DFT results

a search for surface states (r2SCAN) gives Zn4Be6Ge3Si7N20 [Pm] a theoretical portion of the bandgap spanned by surface states of 0.14 eV, a theoretical intrusion of filled surface bands into the bulk gap of 0.05 eV and a theoretical extension of empty surface states into the gap from the conduction band edge of 0.08 eV.
r2SCAN predicts that a (0001)-oriented surface of PbCd4Zr5B8 [P-6m2] has a vacuum work function of 3.80 eV.
r2SCAN+U predicts that Cu31Ca16SrO63F [P1] has an average volume per atom of 11.1 Å3/atom.
HSE06 gives InGa3S5 [P1] a theoretical minimum direct energy gap of 3.12 eV and a theoretical band gap with SOC of 3.08 eV.
r2SCAN+rVV10 gives a (001)-oriented surface of InLi2BS3 [Pnma] an IP of 4.62 eV.
r2SCAN predicts that GdTiO3 [Pnma] has a magnetic moment per atom of 1.20 μ_B/atom. Measurements on GdTiO3 (Pnma) find a saturation moment per atom of 1.2 μB (single crystal, magnetometry).
r2SCAN+rVV10 gives TiCr2O8 [P-3m1] a magnetic moment per atom of 0.00 μ_B/atom.
r2SCAN gives InCd5Cu2S8 [P-42m] an average volume per atom of 23.2 Å3/atom.
r2SCAN gives CaGeB2O6 [R-3] a ΔEf of -2.60 eV per atom.
HSE06 predicts that CaNa7Si8O7N9 [P1] has a theoretical energy band gap of 4.55 eV.
r2SCAN gives Ru3Ga [P63/mmc] a magnetic moment per atom of 0.59 μ_B/atom.
r2SCAN predicts that Cr2AgO4 [Fd-3m] has a magnetic moment per atom of 0.71 μ_B/atom.
the study of a defect (r2SCAN+rVV10, against HSE06's band edges) predicts that a S_Cl center in Pd3K6Br4Cl8 [Amm2] has a defect formation energy (DFE) with EF at the center of the band gap, under defect-favoring growth conditions of 2.37 eV.
r2SCAN gives Mo3Hf13N16 [R3m] a ΔEf of -1.61 eV per atom.
r2SCAN+rVV10 predicts that Co5Ge2Bi [P63/mmc] has an average volume per atom of 13.4 Å3/atom.
r2SCAN predicts that a (010)-oriented surface of La2B4O9 [P-1] has a surface formation energy of 0.83 J m-2.
r2SCAN predicts that barium tetragermanate-type BaSi4O9 [P321] has a depth of the hole polaron level of 2.32 eV and a STH binding energy of 0.83 eV.
r2SCAN gives a (110)-oriented surface of B2 AuMg a surface formation energy of 0.92 J m-2.
HSE06 gives Ta2MgO6 [P-31m] an average volume per atom of 11.7 Å3/atom. Experiment gives Ta2MgO6 (P42/mnm) a volume of 11.38 Å³/atom (diffraction).
r2SCAN predicts that Al3Ba2O6 [I-43m] has a ΔEf of -3.19 eV per atom.
HSE06 gives AcAs [Fm-3m] a theoretical minimum direct energy gap of 0.73 eV and a theoretical band gap with SOC of 0.28 eV.
r2SCAN predicts that IrRuFeGe [P4/nmm] has a ΔEf of -0.19 eV per atom.
r2SCAN gives YSmGe2 [Cmcm] a calculated density of 6.80 g/cm³, a ΔE vs. competing phases of 28 meV atom⁻¹ and a D(EF) of 0.50 per eV per atom.
r2SCAN gives CoLaSi [P213] a B0 of 97 GPa.
the study of a defect (r2SCAN+rVV10, against HSE06's band edges) gives interstitial H in GeSi8C9 [P63cm] a formation energy of interstitial H⁺ with the Fermi level at the valence band maximum of 1.34 eV and a defect formation energy (DFE) with EF at the center of the band gap, under defect-favoring growth conditions of 2.81 eV.
r2SCAN gives Zn21Pd5 [Fmm2] a B0 of 119 GPa.
r2SCAN gives Pt3Hf10B17 [Cmcm] a calculated density of 12.89 g/cm³, a ΔE vs. competing phases of 24 meV atom⁻¹, a cohesion energy of 7.26 eV per atom and a D(EF) of 0.17 per eV per atom.
r2SCAN+rVV10 gives NiTb6Br10 [P-1] a ΔEf of -1.81 eV per atom.
HSE06 predicts that La2Pb4O7 [C2/m] has a theoretical minimum direct energy gap of 2.86 eV.
r2SCAN gives GaFe4Sb [P3m1] a ΔEf of 0.13 eV per atom.
r2SCAN predicts that a neutral V_W center in WMgYO5 [Pbam] has a total magnetic moment difference (cell with one vacancy minus perfect cell) of 0.00 Bohr magnetons.
r2SCAN+rVV10 predicts that As4S29 [P1] has a B0 of 9 GPa.